compound  space group  system  theory  remark  result  lab value
CoPdGe(100) surface  P4/nmm  8.9 Å film  LDA  doubtful: it includes the strain energy of another functional's geometry  γ_surf 2.00 J m⁻²  -
phoenicochroite (CrPb2O5)  -  V_O× (site 3 of 4), 32-atom cell  HSE  doubtful  theoretical widest DOS gap near the Fermi level EF 2.083 eV  CrPb2O5 (C2/m): band gap 2.2 eV (film, spectral photoconductivity)
GaAl3N3P  P3m1  Al_Ga×, 32-atom cell  GGA-PBE  -  average DOS within approximately ±0.4 eV of the Fermi level 0.064 states/eV per atom  -
ZnWO4  C2/c  -  rVV10  -  cell parameter a 6.541 Å; cell parameter along the b axis 12.69 Å; unit cell dimension c 4.827 Å; crystal density 6.994 g/cc; ⟨dNN⟩ 1.867 Å; lattice angle β of the conventional cell 132.1 degrees  ZnWO4 (sanmartinite, P2/c): density 7.872 g/cm³ (X-ray density)
Na2CdCl4  Pbam  -  GGA-PBEsol  -  volume per atom 23.0 Å3/atom  -
ordered InSe0.5S0.5  P63mc  two-dimensional structure, 3 layers  HSE06@PBE  doubtful  electron affinity 4.79 eV  -
ordered In0.8Al0.2P  R3m  -  GGA-PBEsol  -  electron effective mass m* 0.08 m_0  -
Ti2N2O(010) surface  Cmc21  9.1 Å film  PW91  doubtful: it includes the strain energy of another functional's geometry  γ_surf 1.41 J m⁻²  -
AuIn  -  (110) thin film, about 8 Å thick, with Ni for the outermost Au  GGA-PBEsol  doubtful  average DOS within approximately ±0.2 eV of the Fermi level 0.614 states/eV per atom  -
WMo3Te8  Imm2  neutral Mo vacancy (site 1 of 2), 24-atom cell  vdW-DF-cx  -  theoretical occupied-unoccupied gap 0.000 eV  -
WAlBi  I4mm  -  PET-MAD-S 1.6 (machine-learned potential)  -  C44 90.45 GPa; Poisson's ratio from the Hill-averaged bulk and shear moduli 0.225; vL (polycrystal) 4.280 km/s; transverse sound velocity vt of the polycrystalline aggregate 2.549 km/s; θD^el 316.6 K  -
rutile HfO2(001) surface  -  8.0 Å film  WC  -  electron affinity 1.94 eV  HfO2 (phase not stated): electron affinity 2.7 eV